tetragonal LiPt6Zn intermetallic (#123) by r²SCAN → volume 14.5 Å³ per atom
trigonal VWS2Se2 (#156), (0001) biaxial strain, ε = +2% by PBE+D3(BJ) → volume 18.8 Å³ per atom
hexagonal Lu (#194), (0001) biaxial strain, ε = +1% by PET-OMAD-S (machine-learned potential) → volume 27.5 Å³ per atom [measured: unstrained Lu (P63/mmc): volume = 29.50 Å³/atom (diffraction)]
WMoPtSi3 (Amm2) by MACE-MPA-0 (machine-learned potential) → volume 14.3 Å³ per atom
cubic nickel silicide (NiSi2) (#225), at 4.5 GPa by GFN1-xTB (tight binding) → volume 14.3 Å³ per atom [measured: NiSi2 (Fm-3m) at ambient pressure: volume = 13.17 Å³/atom (diffraction)]
antiperovskite Mn3GaC (Pm-3m), no spin by PBEsol → volume 10.4 Å³ per atom [measured: Mn3GaC (Pm-3m): volume = 11.83 Å³/atom (diffraction)]
orthorhombic Ti6Nb2Si7Ge (#47), at 6 GPa by PET-MAD-S 1.6 (machine-learned potential) → volume 14.3 Å³ per atom
trigonal bismuth scandium lutetium oxide (Bi2ScLuO6) (#156) by vdW-DF2 → volume 15.1 Å³ per atom
hexagonal scandium gallium oxide (ScGaO3) (#194), (11-20) biaxial strain, ε = +2.4% by PET-OMat-S (machine-learned potential) → volume 11.7 Å³ per atom
Cu2InAlO4 (P-31m) by SevenNet-l3i5 (machine-learned potential) → volume 12.1 Å³ per atom
WMo2 (P-3m1), +1.5% uniaxial strain along [0001] by PBE → volume 16.0 Å³ per atom
orthorhombic titanium iron silicide (TiFe6Si6) (#65) by PET-OMat-S (machine-learned potential) → volume 12.0 Å³ per atom
trigonal gold lead tin oxide (Au2PbSnO4) (#164), at 2.5 GPa by MACE-MPA-0 (machine-learned potential) → volume 16.6 Å³ per atom
purple plague (AuAl2) (Fm-3m), +0.5% uniaxial strain along [111] by EAM (force field) → volume 19.8 Å³ per atom [measured: unstrained AuAl2 (Fm-3m): volume = 18.00 Å³/atom (diffraction)]
cubic CuIn3 intermetallic (#221) by MACE-MPA-0 (machine-learned potential) → volume 22.8 Å³ per atom
GaAlO3 (R32), at 2.5 GPa by PBE → volume 9.3 Å³ per atom
α-CsCl (#221) by LDA → volume 31.1 Å³ per atom [measured: volume = 34.84 Å³/atom (diffraction)]
cubic Ag (#225) by PBE → volume 17.8 Å³ per atom [measured: volume = 16.87 Å³/atom (diffraction)]
hexagonal CoCuIn2 intermetallic (#187), at 12 GPa by PET-OMat-S (machine-learned potential) → volume 15.4 Å³ per atom
NaBaHfBiO6 (F-43m) by r²SCAN → volume 14.3 Å³ per atom
In4SbP3 (P-43m), +3% biaxial strain in the (001) plane by GFN1-xTB (tight binding) → volume 28.7 Å³ per atom
InS (P-6m2) by PBEsol+D3(BJ) → volume 24.4 Å³ per atom [measured: InS (Pnnm): volume = 23.29 Å³/atom (diffraction)]
orthorhombic lead mercury zinc telluride (PbHg2ZnTe4) (#25), (001) biaxial strain, ε = -0.5% by PBEsol → volume 35.0 Å³ per atom
tetragonal CeAl4 intermetallic (#139) by PBEsol → volume 19.8 Å³ per atom